Computed values

Calculations on Sb(Te) in Hg3STe2 (C2) (on 1 of 8 sublattice sites) with r2SCAN yield a lattice parameter a of 7.819 Å, a cell parameter along the b axis of 4.586 Å, a c-axis length of 10.13 Å, an average distance from the dopant site to its 2 nearest neighbors of 2.691 Å and a per-atom volume change ΔV/V0 of -1.942 %. Calculations on Pd(Ru) in rutile-type RuO2 (on 1 of 8 sublattice sites) with r2SCAN yield a lattice parameter a of 4.493 Å, a c-axis length of 3.107 Å, an average distance from the dopant site to its 6 nearest neighbors of 2.038 Å and a per-atom volume change ΔV/V0 of 0.601 %. With r2SCAN, we obtain for Ta5B2P (Fmmm) a lattice parameter a of 8.722 Å, a cell parameter along the b axis of 8.723 Å and a c-axis length of 11.47 Å. With r2SCAN, we obtain for Ag substituting for Mg in Mg2ScPd2 (P-3m1) (1 in 12) a lattice parameter a of 4.512 Å, a c-axis length of 5.495 Å, an average distance from the dopant site to its 11 nearest neighbors of 2.965 Å and a per-atom volume change ΔV/V0 of -0.471 %. With r2SCAN, we obtain for Fe(Sn) in stannite-type SnZnAg2S4 (on 1 of 4 sublattice sites) a lattice parameter a of 5.440 Å, a c-axis length of 12.11 Å, an average distance from the dopant site to its 4 nearest neighbors of 2.265 Å and a per-atom volume change ΔV/V0 of -2.272 %. Calculations on S substituting for Cl in Na3CrCl6 (P-31c) (1 in 24) with r2SCAN (remark: doubtful) yield a lattice parameter a of 6.797 Å, a c-axis length of 12.09 Å, a mean dopant–nearest-neighbour distance of 2.239 Å and a per-atom volume change ΔV/V0 of 0.339 %. With r2SCAN, we obtain for Cu(Pt) in Sn4PdPt (P4/mmm) (on 1 of 4 sublattice sites) a lattice parameter a of 4.577 Å, a c-axis length of 6.480 Å, an average distance from the dopant site to its 8 nearest neighbors of 2.781 Å and a per-atom volume change ΔV/V0 of -0.372 %. With r2SCAN, we obtain for P substituting for S in CaAg2GaS4 (I-42m) (1 in 16) a lattice parameter a of 6.849 Å, a c-axis length of 7.130 Å, an average distance from the dopant site to its 3 nearest neighbors of 2.418 Å and a per-atom volume change ΔV/V0 of 0.013 %. Calculations on Cu(Ti) in TiO2-II (on 1 of 8 sublattice sites) with r2SCAN yield a lattice parameter a of 4.533 Å, a cell parameter along the b axis of 5.493 Å, a c-axis length of 4.879 Å, an average distance from the dopant site to its 6 nearest neighbors of 1.945 Å and a per-atom volume change ΔV/V0 of -0.935 %. Calculations on Sn(Ge) in CdY2Ge2 (P4/mbm) (on 1 of 12 sublattice sites) with r2SCAN yield a lattice parameter a of 7.340 Å, a c-axis length of 4.214 Å, a mean dopant–nearest-neighbour distance of 2.631 Å and a per-atom volume change ΔV/V0 of 1.516 %. Calculations on B substituting for Ge (5-fold site) in CaGe2O5 (Pbam) (1 in 8) with r2SCAN yield a lattice parameter a of 7.179 Å, a cell parameter along the b axis of 8.476 Å, a c-axis length of 5.753 Å and a per-atom volume change ΔV/V0 of 0.818 %. Calculations on rhombohedral Bi2Te3 (R-3m) with r2SCAN+D3(BJ) yield a lattice parameter a of 4.393 Å. When it is measured, a = 4.385, c = 30.497 Å (rhombohedral tetradymite, 300 K, hexagonal setting, neutron powder diffraction).